DFT results

SrCl2 in R-3m
functional: HSE06+D3
calculated smallest direct gap: 6.493 eV
shear modulus (Hill average): 6.89 GPa
Young's modulus (Hill average): 18.06 GPa
elastic constant C11: 37.88 GPa
elastic constant C12: 11.52 GPa
elastic constant C13: 13.25 GPa
lab value: SrCl2 (Fm-3m): band gap = 7.5 eV (Cl K and L2); SrCl2 (fluorite, Fm-3m): shear modulus = 14.69 GPa (300 K, Hill average from single-crystal constants, resonance)